First-principles data

When gold (space group Fm3̄m) is calculated with vdW-DF3-opt2, the shear modulus (isotropic average) is 20.5 GPa, the orientation-averaged Young's modulus is 59.0 GPa, the Poisson's ratio of a randomly oriented polycrystal is 0.437, the C11 is 171 GPa, the C12 is 148 GPa and the C13 is 148 GPa. Measurements on it find a shear modulus of 27 GPa (polycrystal, pure, annealed), a Young's modulus of 74.5 GPa (electrodeposit), a Poisson's ratio of 0.42, a C11 of 186 GPa (fcc, single crystal, 298 K) and a C12 of 161 GPa.
We ran HSE06+D3 on A15 trichromium silicide and found that its shear modulus (isotropic average) is 83.7 GPa, its orientation-averaged Young's modulus is 200 GPa and its Poisson's ratio of a randomly oriented polycrystal is 0.196. Measurements on Cr3Si (Pm-3n) find a shear modulus of 137 GPa, a Young's modulus of 351 GPa and a Poisson's ratio of 0.286.
When In₅CoCe (space group P4/mmm) is calculated with PBEsol, the shear modulus (isotropic average) is 45.9 GPa, the orientation-averaged Young's modulus is 115 GPa, the Poisson's ratio of a randomly oriented polycrystal is 0.255, the C11 is 141 GPa, the C12 is 42.8 GPa and the C13 is 49.4 GPa.
We ran SCAN on thallium arsenic selenide (space group R3m) and found that its shear modulus (isotropic average) is 5.54 GPa, its orientation-averaged Young's modulus is 15.2 GPa, its Poisson's ratio of a randomly oriented polycrystal is 0.371, its C11 is 26.3 GPa, its C12 is 15.6 GPa and its C13 is 16.7 GPa. As measured, it has a C11 of 33.9 GPa (acoustic velocity).
We ran B3LYP on CaTiSiO5 (space group C2/c) and found that its shear modulus (isotropic average) is 78.6 GPa, its orientation-averaged Young's modulus is 196 GPa, its Poisson's ratio of a randomly oriented polycrystal is 0.249, its C11 is 182 GPa, its C12 is 78.7 GPa and its C13 is 63.7 GPa.
When zinc-blende boron phosphide (space group F4̄3m) is calculated with r²SCAN+D3, the shear modulus (isotropic average) is 177 GPa, the orientation-averaged Young's modulus is 396 GPa, the Poisson's ratio of a randomly oriented polycrystal is 0.118, the C11 is 367 GPa, the C12 is 75.9 GPa and the C13 is 75.9 GPa. Experimentally, it has a shear modulus of 136 GPa, a Young's modulus of 362 GPa (polycrystal, nanoindentation), a Poisson's ratio of 0.19, a C11 of 315 GPa (293 K) and a C12 of 100 GPa (zincblende, 298 K, Brillouin scattering).
When bertrandite Be₄Si₂O₉H₂ is calculated with SCAN, the shear modulus (isotropic average) is 80.8 GPa, the orientation-averaged Young's modulus is 172 GPa, the Poisson's ratio of a randomly oriented polycrystal is 0.0663, the C11 is 219 GPa, the C12 is 3.1 GPa and the C13 is 11.1 GPa.
We ran r²SCAN0 on D03 triiron silicide and found that its shear modulus (isotropic average) is 86.0 GPa, its orientation-averaged Young's modulus is 214 GPa and its Poisson's ratio of a randomly oriented polycrystal is 0.243. Experimentally, it has a shear modulus of 88 GPa (experimental value quoted from Rausch and Kayser) and a Young's modulus of 203.07 GPa.
When Cr3Si-type trimolybdenum silicide is calculated with vdW-DF3-opt2, the shear modulus (isotropic average) is 132 GPa, the orientation-averaged Young's modulus is 338 GPa, the Poisson's ratio of a randomly oriented polycrystal is 0.282, the C11 is 483 GPa, the C12 is 146 GPa and the C13 is 146 GPa. Experiment gives it a Young's modulus of 304.11 GPa and a C11 of 505 GPa (single crystal, nanoindentation).
When Ni3V2O8 (space group Cmce) is calculated with PBEsol, the shear modulus (isotropic average) is 66.3 GPa, the orientation-averaged Young's modulus is 173 GPa, the Poisson's ratio of a randomly oriented polycrystal is 0.306, the C11 is 233 GPa, the C12 is 106 GPa and the C13 is 101 GPa.
We ran r²SCAN+D4 on palladium (space group Fm3̄m) and found that its shear modulus (isotropic average) is 60.1 GPa, its orientation-averaged Young's modulus is 163 GPa, its Poisson's ratio of a randomly oriented polycrystal is 0.357, its C11 is 243 GPa, its C12 is 164 GPa and its C13 is 164 GPa. In the lab, Pd (Fm-3m) shows a shear modulus of 44.1 GPa (polycrystal, 293 K), a Young's modulus of 117 GPa (fcc), a Poisson's ratio of 0.393 (polycrystal, static optical interferometry), a C11 of 222.13 GPa (single crystal, 293 K, ultrasonic) and a C12 of 176.1 GPa (0 K, low-temperature limit).
When neodymium hexaboride (space group Pm3̄m) is calculated with vdW-DF3-opt2, the shear modulus (isotropic average) is 111 GPa, the orientation-averaged Young's modulus is 276 GPa, the Poisson's ratio of a randomly oriented polycrystal is 0.243, the C11 is 473 GPa, the C12 is 32.8 GPa and the C13 is 32.8 GPa. When it is measured, the C11 is 469 GPa (single crystal, 200 K, ultrasonic) and the C12 is 73 GPa (single crystal, 200 K, ultrasonic).
When 2H-tin disulfide (space group P3̄m1) is calculated with rev-vdW-DF2, the shear modulus (isotropic average) is 21.2 GPa, the orientation-averaged Young's modulus is 52.6 GPa, the Poisson's ratio of a randomly oriented polycrystal is 0.242, the C11 is 121 GPa, the C12 is 31.9 GPa and the C13 is 13.2 GPa.
When AlTi₂C MAX phase is calculated with BEEF-vdW, the shear modulus (isotropic average) is 115 GPa, the orientation-averaged Young's modulus is 271 GPa, the Poisson's ratio of a randomly oriented polycrystal is 0.176, the C11 is 304 GPa, the C12 is 62.6 GPa and the C13 is 62.1 GPa. Measurements on it find a shear modulus of 118 GPa, a Young's modulus of 277.6 GPa (300 K, resonant ultrasound spectroscopy) and a Poisson's ratio of 0.19 (polycrystal, ultrasonic speeds of sound).
When 3C-silicon carbide (space group F4̄3m) is calculated with rev-vdW-DF2, the shear modulus (isotropic average) is 188 GPa, the orientation-averaged Young's modulus is 436 GPa, the Poisson's ratio of a randomly oriented polycrystal is 0.161, the C11 is 385 GPa, the C12 is 129 GPa and the C13 is 129 GPa. As measured, SiC (F-43m) has a shear modulus of 192 GPa (zinc blende (3C, beta), quoted earlier experiment), a Young's modulus of 460 GPa (β, single crystal, nanoindentation), a Poisson's ratio of 0.19 (β), a C11 of 395 GPa and a C12 of 142 GPa (β, single crystal, 298 K).
When 3C-silver is calculated with AM05, the shear modulus (isotropic average) is 35.6 GPa, the orientation-averaged Young's modulus is 96.8 GPa, the Poisson's ratio of a randomly oriented polycrystal is 0.361, the C11 is 141 GPa, the C12 is 104 GPa and the C13 is 104 GPa. When it is measured, the shear modulus is 30.3 GPa (293 K, isotropic aggregate), the Young's modulus is 75.8 GPa (298 K), the Poisson's ratio is 0.38 (bulk), the C11 is 122 GPa (cubic, single crystal, 298 K, adiabatic) and the C12 is 89.7 GPa (single crystal, 293 K, isothermal).
When eulytite (bismuth orthosilicate) is calculated with SCAN, the shear modulus (isotropic average) is 57.2 GPa, the orientation-averaged Young's modulus is 134 GPa, the Poisson's ratio of a randomly oriented polycrystal is 0.168, the C11 is 148 GPa, the C12 is 26.2 GPa and the C13 is 26.2 GPa.
We ran PBEsol on η-Ni₂Ti₄O and found that its shear modulus (isotropic average) is 71.1 GPa, its orientation-averaged Young's modulus is 189 GPa, its Poisson's ratio of a randomly oriented polycrystal is 0.331, its C11 is 280 GPa, its C12 is 140 GPa and its C13 is 140 GPa. Experiment gives Ni2Ti4O (phase not stated) a Young's modulus of 261.9 GPa (reaction phase in brazed joint, nanoindentation).
When pyrite FeS2 (space group Pa-3) is calculated with rev-vdW-DF2, the shear modulus (isotropic average) is 141 GPa, the orientation-averaged Young's modulus is 328 GPa, the Poisson's ratio of a randomly oriented polycrystal is 0.165, the C11 is 415 GPa, the C12 is 37.7 GPa and the C13 is 37.7 GPa. As measured, FeS2 (Pa-3) has a shear modulus of 125.7 GPa (pyrite, 298 K, isotropic average), a Young's modulus of 286.8 GPa (pyrite, 298 K, average value), a Poisson's ratio of 0.15 (pyrite), a C11 of 361 GPa (pyrite, single crystal, 298 K) and a C12 of 31 GPa (single crystal, 300 K).
We ran RPBE on Y3Fe5O12 (space group Ia-3d) and found that its shear modulus (isotropic average) is 62.2 GPa, its orientation-averaged Young's modulus is 162 GPa, its Poisson's ratio of a randomly oriented polycrystal is 0.298, its C11 is 213 GPa, its C12 is 93.2 GPa and its C13 is 93.2 GPa. When it is measured, the shear modulus is 78 GPa, the Young's modulus is 201.7 GPa (garnet, 296 K, Hill average of single-crystal stiffnesses), the Poisson's ratio is 0.294 (garnet, 293 K, Hill average of single-crystal elastic constants, ultrasonic pulse), the C11 is 269 GPa (single crystal) and the C12 is 107.7 GPa (garnet, single crystal, 300 K).
When hashemite (barium chromate) is calculated with r2SCAN, the shear modulus (isotropic average) is 13.3 GPa, the orientation-averaged Young's modulus is 36.9 GPa, the Poisson's ratio of a randomly oriented polycrystal is 0.388, the C11 is 91.9 GPa, the C12 is 48.0 GPa and the C13 is 39.7 GPa.
When grossular (Al₂Ca₃Si₃O₁₂) is calculated with rVV10, the shear modulus (isotropic average) is 99.4 GPa, the orientation-averaged Young's modulus is 247 GPa, the Poisson's ratio of a randomly oriented polycrystal is 0.240, the C11 is 299 GPa, the C12 is 87.6 GPa and the C13 is 87.6 GPa. When it is measured, the shear modulus is 108.9 GPa (grossular, garnet, single crystal, 298 K, 99 mol% grossular), the Poisson's ratio is 0.24 (grossular), the C11 is 321.7 GPa (grossular, garnet, single crystal, 298 K, 99 mol% grossular) and the C12 is 91.2 GPa (grossular, garnet, single crystal, 298 K, 99 mol% grossular).
We ran LDA on eskolaite (chromia) and found that its shear modulus (isotropic average) is 87.1 GPa, its orientation-averaged Young's modulus is 232 GPa, its Poisson's ratio of a randomly oriented polycrystal is 0.330, its C11 is 281 GPa, its C12 is 153 GPa and its C13 is 217 GPa. Experimentally, Cr2O3 (R-3c) has a shear modulus of 123.2 GPa (α-Al2O3 type (trigonal), single crystal, 293 K, Hill average, ultrasonic pulse), a Young's modulus of 314 GPa (experimental value quoted through Pina et al.), a Poisson's ratio of 0.266 (isotropic average of measured elastic constants), a C11 of 374 GPa (single crystal), a C12 of 148 GPa (single crystal) and a C13 of 175 GPa (single crystal).
We ran RPBE on CeRhAs (space group Pnma) and found that its shear modulus (isotropic average) is 28.2 GPa, its orientation-averaged Young's modulus is 77.1 GPa, its Poisson's ratio of a randomly oriented polycrystal is 0.366, its C11 is 103 GPa, its C12 is 51.7 GPa and its C13 is 70.1 GPa.
We ran MS2 on V₂MnO₄ (space group Fd3̄m) and found that its shear modulus (isotropic average) is 53.4 GPa, its orientation-averaged Young's modulus is 145 GPa, its Poisson's ratio of a randomly oriented polycrystal is 0.361, its C11 is 223 GPa, its C12 is 150 GPa and its C13 is 150 GPa.
When cubic gallium arsenide is calculated with OFR2, the shear modulus (isotropic average) is 45.1 GPa, the orientation-averaged Young's modulus is 112 GPa, the Poisson's ratio of a randomly oriented polycrystal is 0.246, the C11 is 116 GPa, the C12 is 52.7 GPa and the C13 is 52.7 GPa. In the lab, it shows a shear modulus of 46.6 GPa, a Young's modulus of 116 GPa, a Poisson's ratio of 0.24, a C11 of 118 GPa (zincblende) and a C12 of 53.72 GPa (zincblende, single crystal, 298 K, adiabatic).
When rhodium triantimonide (space group Im3̄) is calculated with BEEF-vdW, the shear modulus (isotropic average) is 48.3 GPa, the orientation-averaged Young's modulus is 121 GPa, the Poisson's ratio of a randomly oriented polycrystal is 0.247, the C11 is 157 GPa, the C12 is 40.9 GPa and the C13 is 40.9 GPa.
When andradite (Fe₂Ca₃Si₃O₁₂) is calculated with HSEsol, the shear modulus (isotropic average) is 91.2 GPa, the orientation-averaged Young's modulus is 230 GPa, the Poisson's ratio of a randomly oriented polycrystal is 0.263, the C11 is 297 GPa, the C12 is 94.4 GPa and the C13 is 94.4 GPa. As measured, it has a shear modulus of 90 GPa (andradite, garnet, single crystal, 298 K, 96 mol% andradite), a C11 of 289 GPa (andradite, garnet, single crystal, 298 K, 96 mol% andradite) and a C12 of 92 GPa (andradite, garnet, single crystal, 298 K, 96 mol% andradite).
We ran r²SCAN0 on szomolnokite (FeSO4·H2O) (space group C2/c) and found that its shear modulus (isotropic average) is 25.8 GPa, its orientation-averaged Young's modulus is 66.6 GPa, its Poisson's ratio of a randomly oriented polycrystal is 0.288, its C11 is 131 GPa, its C12 is 61.1 GPa and its C13 is 35.4 GPa.
We ran r2SCAN on tellurobismuthite (bismuth telluride) and found that its shear modulus (isotropic average) is 13.2 GPa, its orientation-averaged Young's modulus is 32.3 GPa, its Poisson's ratio of a randomly oriented polycrystal is 0.228, its C11 is 61.5 GPa, its C12 is 15.9 GPa and its C13 is 10.1 GPa. As measured, it has a shear modulus of 18 GPa (polycrystal, 300 K, resonant ultrasound), a Young's modulus of 32 GPa, a C11 of 68.47 GPa (single crystal, 300 K, sound velocity), a C12 of 21.77 GPa (single crystal, 300 K) and a C13 of 27.04 GPa (single crystal, 300 K, sound velocity).
We ran r²SCAN0 on orthorhombic zinc monoantimonide and found that its shear modulus (isotropic average) is 38.5 GPa, its orientation-averaged Young's modulus is 94.7 GPa, its Poisson's ratio of a randomly oriented polycrystal is 0.231, its C11 is 109 GPa, its C12 is 34.3 GPa and its C13 is 33.4 GPa. Experiment gives it a shear modulus of 32.2 GPa (at 300 K, from ultrasonic elastic constants), a Young's modulus of 80.6 GPa (single crystal, 300 K, Hill average of ultrasonic elastic constants) and a Poisson's ratio of 0.253 (single crystal, 300 K, Hill average of ultrasonic elastic constants).
When cerium vanadate (space group I4₁/amd) is calculated with RPBE, the shear modulus (isotropic average) is 36.5 GPa, the orientation-averaged Young's modulus is 95.0 GPa, the Poisson's ratio of a randomly oriented polycrystal is 0.302, the C11 is 141 GPa, the C12 is 14.6 GPa and the C13 is 52.8 GPa.